DFT results

Q: What does r2SCAN give for rhombohedral MgZn3O4 in R3m?
A: The total magnetic moment per atom is 0.00 μB per atom.

Task: estimate the r²SCAN+U result for orthorhombic PaVO5 in Pbcm.
Answer: shear modulus 66 GPa and Young modulus 174 GPa

Task: estimate the r²SCAN+U result for monoclinic ScMo2O6 in P2_1.
Answer: cell volume per atom 11.6 Å³ per atom

Task: estimate the r2SCAN result for the (100) surface of TaMn3Ni12 in Im-3m.
Answer: E_surf 2.55 J m-2

Q: What does r2SCAN give for MnP-type molybdenum monoarsenide?
A: The electrical resistivity due to phonon scattering at room temperature in the direction of highest conductivity (r²SCAN plus any spin-orbit coupling correction) is 46.23 μΩ cm.

Q: What does r2SCAN give for TiTa2Nb2 in R-3m?
A: The photon-energy span of the hyperbolic band is 0.00 eV, the C* is 7, the L* is 74, the a* is 7, the b* is -2 and the smallest principal plasma frequency ħω_p is 5.10 eV.

Q: What does r2SCAN give for a monoclinic Ca2Pd2Cd(11-1) slab in C2/c?
A: The E_surf is 0.86 J m-2.

Task: estimate the r2SCAN result for the (0001) surface of CrTi3Te6 in R-3.
Answer: electron work function 4.13 eV

Q: What does r2SCAN give for Sc2Ti2N3 in C2/m?
A: The volumetric mass density is 4.50 g/cm3, the signed distance to the hull of all other phases (positive above) is 40 meV/atom, the atomisation energy per atom is 6.36 eV per atom and the Fermi-level density of states is 0.39 per eV per atom.

As measured, Li2GeO3 (Cmc21) has an optical gap of 6.0 eV.
Task: estimate the DD-RSH-CAM with spin-orbit coupling result for orthorhombic lithium metagermanate in Cmc2_1.
Answer: calculated band-gap energy 8.09 eV

Q: What does Meep, on r²SCAN give for Zr4In2N in I41/amd?
A: The wire-grid PER at 193 nm is 19.8 dB and the wire-grid polarizer transmittance at 193 nm is 32 %.

Task: estimate the r2SCAN result for tetragonal PaPd12In3 in P4/mmm.
Answer: volumetric mass density 11.72 g/cm3, signed distance to the hull of all other phases (positive above) 8 meV/atom, atomisation energy per atom 4.52 eV per atom and Fermi-level density of states 0.37 per eV per atom

Q: What does Boltzmann equation in r²SCAN, with Mg's mass set to 65.4 give for monoclinic magnesium metaphosphate in C2/c (temperature: 300, mass of: Mg, mass: 65.4)?
A: The orientation-averaged phonon thermal conductivity at room temperature from the Boltzmann transport equation using r²SCAN and a modified mass for one element is 6.80 W/m-K, the largest eigenvalue of κ_lat (r2SCAN, phonon BTE, T = 300 K, one element's mass altered) is 11.42 W/m-K, the minimum over directions of the lattice thermal conductivity κl at room temperature from r2SCAN Boltzmann transport with mass substitution on one element is 4.17 W/m-K, the ratio of maximum to minimum directional lattice thermal conductivity at room temperature from the Boltzmann transport equation with r2SCAN and an altered atomic mass for one element is 2.74, the κ_lat (avg., isotopically pure, 300 K, r2SCAN-BTE, mass of one element modified) is 6.86 W/m-K and the average phonon linewidth-to-frequency ratio at room temperature from the r2SCAN Boltzmann transport equation with the mass of one element modified is 1.47 %.

Task: estimate the r2SCAN result for orthorhombic Sc3As2Se in Immm.
Answer: bulk modulus B0 90 GPa

Task: estimate the r²SCAN+rVV10 result for tetragonal Ag2InAlTe4 in I-4.
Answer: cell volume per atom 31.8 Å³ per atom

Q: What does r2SCAN give for tetragonal YMn4Ga4Al4 in I4/mmm?
A: The ratio of the second-largest to the largest principal plasma energy is 0.97, the total solar absorptance of a smooth, flat surface is 43 %, the T_vis (daylight, 10 nm thick film) is 28.2 %, the −Re(ε)/Im(ε) at a wavelength of 555 nm is 0.00, the R(555 nm) is 47 % and the polarization-dependent reflectance difference (555 nm) is 2 points.

Q: What does r2SCAN give for trigonal CeCdIn in P-3m1?
A: The total magnetic moment per atom is 0.00 μB per atom.

Task: estimate the r2SCAN result for monoclinic NiPd3Si4 in P2_1/m.
Answer: shear modulus 70 GPa and Young modulus 184 GPa

Q: What does r²SCAN+rVV10 give for a rhombohedral Fe5Ir3(0001) slab in R-3m?
A: The E_surf is 2.67 J m-2.

Experimentally, Nb3Ge (Pm-3n) has a volume of 17.25 Å³/atom (diffraction).
Q: What does r2SCAN give for A15 triniobium germanide?
A: The cell volume per atom is 17.0 Å³ per atom.

Q: What does r²SCAN+rVV10 give for orthorhombic Ba2Rh2Sn in Immm?
A: The net transport spin polarization along the majority-spin direction is 0.00 %, the vF (rms) is 3.48 10⁵ m/s, the min. plasma freq. over all directions is 1.90 eV, the ρ × λ is 16.4 10⁻¹⁶ Ω m², the resistivity × electron MFP, best axis is 11.9 10⁻¹⁶ Ω m² and the highest ρλ among the transport axes is 46.5 10⁻¹⁶ Ω m².

Task: estimate the r²SCAN with the coupling to phonons result for orthorhombic Ti3Ga2Al3 in Pmmm.
Answer: electronic heat capacity coefficient calculated with r2SCAN, after any correction for spin-orbit interaction 9.95 mJ/(mol K²)

Q: What does r2SCAN give for cubic Sc2OsPb in Fm-3m?
A: The ⟨ε2^inter⟩ (λ = 800–2500 nm) is 31.8, the average 700–1350 nm optical absorption per particle volume for a small spherical nanoparticle in water is 6.3 μm² per μm³ and the average 400–700 nm optical absorption per particle volume for a small spherical nanoparticle in water is 9.3 μm² per μm³.

Task: estimate the r²SCAN+rVV10 result for an ilmenite TiSnO3(0001) slab.
Answer: ionisation energy 4.93 eV